r2SCAN+U run on MnAuAlO4 [P2/c] finished: volume = 12.3 Å^3/atom
r2SCAN+U run on BaMnO2 [P3121] finished: volume = 17.5 Å^3/atom
r²SCAN run on LaIr5 [Imma] finished: volume = 17.8 Å^3/atom [experimental value: LaIr5 (P6/mmm): volume = 17.63 Å³/atom (diffraction)]
r²SCAN run on CsInB2N2 [P63/mmc] finished: volume = 24.8 Å^3/atom
r²SCAN run on NaAsTe [R-3] finished: volume = 31.8 Å^3/atom
r²SCAN run on Sc4ON3 [P4/mmm] finished: volume = 11.2 Å^3/atom
r²SCAN run on TlBO2 [R-3] finished: volume = 16.6 Å^3/atom [experimental value: TlBO2 (P41): volume = 15.91 Å³/atom (diffraction)]
r2SCAN+rVV10 run on CsK2Sc9Te12 [P-3m1] finished: volume = 29.2 Å^3/atom
r²SCAN run on Na2Dy8Ge6O24(O2) [P-3] finished: volume = 12.7 Å^3/atom
r²SCAN run on Pb2Pr2O7 [Fd-3m] finished: volume = 14.9 Å^3/atom
r²SCAN run on Nb7Ge2C6 [R-3m] finished: volume = 12.7 Å^3/atom
r²SCAN run on Co7Ge2Si16 [R-3m] finished: volume = 13.7 Å^3/atom
r2SCAN+U run on Zn6Ni23FeO30 [Cm] finished: volume = 9.3 Å^3/atom
PBEsol run on Cu2AlTe3 [Cmc21] finished: volume = 25.9 Å^3/atom
r²SCAN run on Hf2OsAl3 [P63/mmc] finished: volume = 16.7 Å^3/atom
r²SCAN run on KLiAgSbS4 [P-421m] finished: volume = 24.7 Å^3/atom
r²SCAN run on Hf9N8Te8 [R-3m] finished: volume = 19.9 Å^3/atom
r²SCAN run on ReRuAlSi2 [Cmcm] finished: volume = 13.1 Å^3/atom
r2SCAN+rVV10 run on Ag2MoO4 [Cmcm] finished: volume = 14.8 Å^3/atom [experimental value: Ag2MoO4 (Fd-3m): volume = 14.45 Å³/atom (298 K, diffraction)]
r2SCAN+rVV10 run on Ba19Se21 [C2/m] finished: volume = 35.7 Å^3/atom
r²SCAN run on Sc5AsS6 [P1] finished: volume = 21.3 Å^3/atom
r²SCAN run on MnNi2 [I41/amd] finished: volume = 11.5 Å^3/atom
r²SCAN run on HfSn3O8 [Pmmm] finished: volume = 12.2 Å^3/atom
r²SCAN run on Ir23Ge3O3 [P-1] finished: volume = 14.5 Å^3/atom